Computed values

Calculations on defect chalcopyrite mercury gallium selenide with LDA yield a calculated band gap of 0.88 eV. As measured, it has a band gap of 1.95 eV (defect chalcopyrite, 298 K).
With LDA, we obtain for WPdGe in P-62m a density of states within about 0.2 eV of the Fermi level of 0.663 states/eV per atom.
Calculations on Co2PBr in P-6m2 (-1.5% biaxial strain in the (0001) plane) with r2SCAN yield a mean Fermi velocity of 2.196 10⁵ m/s, an energy relative to the unstrained cell of 5.425 meV/atom and a mean in-plane stress, positive in tension of -4.032 GPa.
With PET-OMat-S (machine-learned potential), we obtain for tetragonal WSi2 in I4/mmm (+2% uniaxial strain along [001]) (remark: without LO-TO splitting) a top optical phonon of 408 cm⁻¹. Experiment gives WSi2 (I4/mmm) a highest zone-centre phonon of 450 cm⁻¹ (film, Raman scattering).
Calculations on rutile-type zirconia (+0.5% biaxial strain in the (001) plane) with MACE-MPA-0+D3(BJ) (machine-learned potential) yield a volume of 13.2 Å³ per atom. In the lab, unstrained ZrO2 (P21/c) shows a volume of 11.72 Å³/atom (diffraction).
Calculations on ordered TiMoSe0.5Te3.5 in P3m1 with rev-vdW-DF2 yield a lattice constant a of 3.608 Å, a lattice constant c of 27.36 Å, a density of 6.782 g/cm³, a mean distance to the nearest neighbour of 2.725 Å, a shortest distance from Mo to its first shell of neighbours of 2.746 Å and a longest distance from Mo to its first shell of neighbours of 2.750 Å.
With SCAN, we obtain for ordered Hf0.25Ti0.75O2 in Pm (-1% biaxial strain in the (001) plane) a calculated band gap of 3.52 eV.
With Stillinger-Weber (force field), we obtain for ordered Cd0.4Zn0.6Se0.2Te0.8 in R3m (at 0.5 GPa) a volume of 29.0 Å³ per atom.
With PET-OMat-S (machine-learned potential), we obtain for Fe3Ni5Zn2 in P4/mmm an elastic constant C44 of 110.2 GPa.
Calculations on NaHTeO4 in P21/c with PBE yield a mean electron mass of 0.59 electron masses.
Calculations on RuCo3GeSi3 in R3 (+1.6% uniaxial strain along [11-20]) with PBE yield a volume of 12.0 Å³ per atom.
With PBEsol, we obtain for MgZn5O6 in Cm (-2.25% biaxial strain in the (001) plane, other dimensions held) a mean electron mass of 0.21 electron masses.